When Pt is calculated with DFT (PBE), the c44 is 60.78 GPa, the ν_VRH is 0.402, the longitudinal wave speed cL in a polycrystal is 3.903 km s⁻¹, the polycrystalline shear wave velocity is 1.583 km s⁻¹ and the elastic Debye temperature θD is 213.5 K. When it is measured, the C44 is 76.5 GPa (single crystal, 300 K), the Poisson's ratio is 0.39 (298 K), the longitudinal speed of sound is 3900 m/s (298 K), the transverse speed of sound is 1730 m/s, or 1.73 km/s (293 K) and the Debye temperature is 240 K (low-temperature value).
When 8H-SiC (P63mc, No. 186) (uniaxial strain ∥ [0001]: -4.5%) is calculated with r²SCAN+D3(BJ), the harmonic average of the effective mass of holes over crystal directions is 0.521 m0, the E_strain is 39.38 meV per atom and the uniaxial stress (tension positive) is -27.81 GPa. As measured, unstrained SiC (phase not stated) has a hole mass of 1 m_e.
We ran PBE0@PBE on ordered Ga0.75Al0.25P (Pmm2, No. 25) (applied [100]–[010] shear of +1.12%) (remark: doubtful: the k-points may have missed a band edge, or a crossing of bands) and found that its calculated electronic band gap is 2.85 eV.
We ran SevenNet-l3i5 (machine-learned potential) on Au2S3I (R-3m, No. 166) (remark: without LO-TO splitting) and found that its ω_max(Γ) is 300 cm⁻¹.
When 1T-TiSe2 (-1.5% equibiaxial strain in (0001)) is calculated with PBE+D2, the electronic DOS in a window of about ±0.2 eV centered on the Fermi energy is 0.324 states/eV per atom and the ⟨vF⟩ is 4.500 10⁵ m/s.
When HfCo2Si (P4/mmm, No. 123) (uniaxial strain ∥ [110]: +0.5%) is calculated with CHGNet 0.3.0 (machine-learned potential) (remark: doubtful: it relaxed to a cell whose proportions differ from the given one's by over 8%), the volume is 13.2 A^3/atom.
We ran LAK on Ti2VCN2 (C2/m, No. 12) and found that its electronic DOS in a window of about ±0.4 eV centered on the Fermi energy is 0.404 states/eV per atom.
When TiNiSi4 (R-3m, No. 166) is calculated with DFT (PBE), the electronic DOS in a window of about ±0.2 eV centered on the Fermi energy is 0.343 states/eV per atom.